{"compound": "MgPbSe2", "space_group": "R3m", "method": "GGA-PBEsol", "lowest optical phonon frequency at Γ (imaginary shown as negative) [cm⁻¹]": 19.98}
{"compound": "Ni5B3O9F", "space_group": "Cm", "method": "PBE+U", "E_form [eV atom⁻¹]": -2.0}
{"compound": "Pb4C3Ge", "space_group": "P3m1", "method": "rVV10", "remark": "doubtful", "cell length c [Å]": 13.66}
{"compound": "CoFe", "space_group": "R-3m", "system": "initially CuPt-type", "method": "r²SCAN", "remark": "doubtful: it includes the strain energy of another functional's geometry", "total energy with respect to the R-3m structure [meV per atom]": -12.59}
{"compound": "19H-SiC", "method": "PET-MAD-S 1.6+D3(BJ) (machine-learned potential)", "E_form [eV atom⁻¹]": -0.4, "measured": "SiC (phase not stated): formation enthalpy -65.3 kJ/mol (298 K, marked uncertain)"}
{"compound": "In", "space_group": "I4/mmm", "method": "WC", "volume [Å³/atom]": 26, "measured": "volume 25.49 Å³/atom (diffraction)"}
{"compound": "Ni2AgCu3", "space_group": "Pm", "method": "LDA", "density of states within about 0.2 eV of the Fermi energy [states/eV per atom]": 0.593}
{"compound": "Zr3GeO8", "space_group": "Pmmm", "method": "GGA-PBE", "E_form [eV atom⁻¹]": -2.9}
{"compound": "ZrTiN2", "space_group": "R-3m", "method": "GGA-PBE", "E_form [eV atom⁻¹]": -1.7}
{"compound": "rhombohedral Bi", "space_group": "R-3m", "system": "-0.75% equibiaxial strain in (0001)", "method": "GGA-PBEsol", "strain component in the direction normal to (0001) [%]": 0.869}
{"compound": "L12-ordered Au3Cu", "system": "uniaxially strained by -1% along [001]", "method": "GGA-PBEsol", "remark": "without LO-TO splitting", "highest Γ-point phonon frequency [cm⁻¹]": 169}
{"compound": "Au4GaPb", "space_group": "R3", "system": "under 6 GPa", "method": "GGA-PBEsol", "unit-cell edge length a [Å]": 5.358, "cell length c [Å]": 13.34, "density [g/cm3]": 16.00, "average nearest-neighbor distance [Å]": 2.759, "minimum distance from Ga to its nearest neighbors [Å]": 2.731, "longest Ga bond length in the first coordination shell [Å]": 2.731}